Computed values

Sn3SSe2 in Immm by PBE => ρ 5.619 g/cm³, avg. NN distance r$_{NN}$ 2.969 Å, lattice parameter a 4.236 Å, b 6.000 Å, unit-cell edge length c 12.70 Å, avg. NN distance at the Sn site (6 neighbors) 2.997 Å
ordered ZnS$_{0.75}$Te$_{0.25}$ in No. 8 by PBE+D3(BJ) => isotropic shear modulus μ (Hill approximation) 25.02 GPa, Young's modulus E in the Hill approximation 66.41 GPa
Cs2TlBiBr6 in P4/mmm, P4/mmm order with 67% unlike pairs by PBE => cell volume per atom 44.2 Å³ per atom
SnGe$_4$SeTe$_4$ in No. 160, uniaxial ε_[0001] = +1.5%, ε$_⊥$ = 0 by PBE => theoretical band gap 0.52 eV
GeSi$_2$N$_4$ in No. 11, uniaxial strain ∥ [001]: +1.6% by PBE => direction-averaged hole mass m$_h$ (harmonic mean) 1.203 m_e, total energy per atom referenced to zero strain 2.487 meV per atom, σ$_{uniaxial}$ (tensile > 0) 4.566 GPa
MgCdZn$_2$Te$_4$ in No. 8, +2.25% (001) biaxial strain by PBE => theoretical band gap 0.96 eV
Ru$_4$PbSi$_3$ in No. 146 by BLYP => E$_f$ -0.02 eV per atom
ferroelectric NaNO$_2$, uniaxial strain ∥ [010]: +1.6% by HSE06@PBE => theoretical band gap 4.42 eV [experiment: unstrained NaNO2 (Imm2): optical gap = 3.14 eV (293.15 K, optical absorption edge)]
Si$_3$H in No. 164, -1% (0001) biaxial strain by rev-vdW-DF2 => theoretical smallest valence-to-conduction band gap at the same k-point 1.520 eV
GaBNP in P3m1 by r²SCAN (remark: without LO-TO splitting) => ω$_{max}$(Γ) 870 cm⁻¹
wurtzite InSb, +0.5% (11$\bar{2}$0) biaxial strain by PBE => total energy per atom referenced to zero strain 0.372 meV per atom, mean in-plane stress (negative in compression) 0.343 GPa
Pt$_3$Fe in No. 166 by optB86b-vdW => N(E) within ~0.2 eV of E$_F$ 1.008 states/eV per atom, average band velocity magnitude at E$_F$ 4.365 10⁵ m/s, spin polarization around the Fermi energy 2.40 %, highest spin magnetic moment among all atomic sites 2.858 Bohr magnetons [experiment: Pt3Fe (Cu3Au type, Pm-3m): ordered moment = 3.3 μB (for Fe, atomically ordered, neutron diffraction)]